DFT results

HfPtS4 in P-3m1 ((0001) plane strained biaxially by +2%, remaining dimensions unchanged) was studied in Hartree-Fock, where its computed lowest direct band-gap energy E_dir equals 8.124 eV.

Within WC, BrCa4ClP2 in P2/m is found to have a computed lowest direct band-gap energy E_dir of 1.475 eV.

MgNaP in F-43m (keeping the NaMgAs lattice) was studied in mTASK, where its computed lowest direct band-gap energy E_dir equals 3.627 eV.

Within HSE, CdCN2 in R-3m (-0.5% biaxial strain in the (0001) plane) is found to have a computed lowest direct band-gap energy E_dir of 3.726 eV.

Within r²SCAN, AcF6Ga in R-3m (at p = 16 GPa) is found to have a computed lowest direct band-gap energy E_dir of 7.949 eV.

Within HSE, O6Ta2Zn in P42/mnm (uniaxial strain ε = +3% along [001]) is found to have a computed lowest direct band-gap energy E_dir of 4.368 eV. Measurements on unstrained O6Ta2Zn (Pbcn) find a band gap of 4.36 eV.

AsIn2P in R3m ((0001)-plane biaxial strain: +1%) was studied in HSE, where its computed lowest direct band-gap energy E_dir equals 0.710 eV.

Ba3Lu4O9 in R3 (+0.75% uniaxial strain along [1-100]) was studied in HSE, where its computed lowest direct band-gap energy E_dir equals 4.981 eV. In the lab, unstrained Ba3Lu4O9 (R3) shows a band gap of 5.64 eV (powder, diffuse reflectance).

rhombohedral Al4C3 in R-3m (uniaxial strain ε = -1.2% along [11-20]) was studied in HSE, where its computed lowest direct band-gap energy E_dir equals 2.863 eV.

Within evGW0@r2SCAN, AgClCs2 in P4/mmm is found to have a computed lowest direct band-gap energy E_dir of 3.005 eV.

Within HSE, I6In2RbY in R3 is found to have a computed lowest direct band-gap energy E_dir of 3.226 eV.

Cd3Se2Te3Zn2 in R3m was studied in M06-SX, where its computed lowest direct band-gap energy E_dir equals 1.243 eV.

Within HLE17, As4CdSn2Zn in I-4 (at p = 4.5 GPa) is found to have a computed lowest direct band-gap energy E_dir of 0.243 eV.

Within PBEsol+D3(BJ), sinoite (N2OSi2) (sheared by +1.12% between the [001] and [100] axes) is found to have a computed lowest direct band-gap energy E_dir of 5.032 eV.

Within rev-vdW-DF2, AlBN2 in Cm ((100)-plane biaxial strain: +0.5%) is found to have a computed lowest direct band-gap energy E_dir of 3.397 eV.

Within DD-RSH-CAM, KAs4O6Cl in P6/mmm is found to have a computed lowest direct band-gap energy E_dir of 6.118 eV.

Within DD-r2SCANH, BaO8S2Zn in R-3 is found to have a computed lowest direct band-gap energy E_dir of 9.814 eV.

Within HSE, K4SiGeP4 in I222 is found to have a computed lowest direct band-gap energy E_dir of 2.286 eV.

cubic BaO3Zr in Pm-3m (uniaxial [001] strain of +2%, laterally clamped) was studied in HSE, where its computed lowest direct band-gap energy E_dir equals 4.849 eV. Experiment gives unstrained BaO3Zr (cubic perovskite, Pm-3m) a smallest direct gap of 4.86 eV (UV-visible transmittance).

Within r2SCAN+rVV10, GaInSe2 in P3m1 is found to have a computed lowest direct band-gap energy E_dir of 0.877 eV.

AgSe2Y in C2/m was studied in HSE, where its computed lowest direct band-gap energy E_dir equals 2.640 eV.

SrO2 in Cmcm was studied in HSE, where its computed lowest direct band-gap energy E_dir equals 4.813 eV.

Within B3PW91, rutile SnO2 in P42/mnm is found to have a computed lowest direct band-gap energy E_dir of 3.004 eV. In the lab, SnO2 (P42/mnm) shows a band gap of 3.6 eV (bulk).

As8GeSe8Sn7 in P2 was studied in HSE06+D3(BJ), where its computed lowest direct band-gap energy E_dir equals 2.132 eV.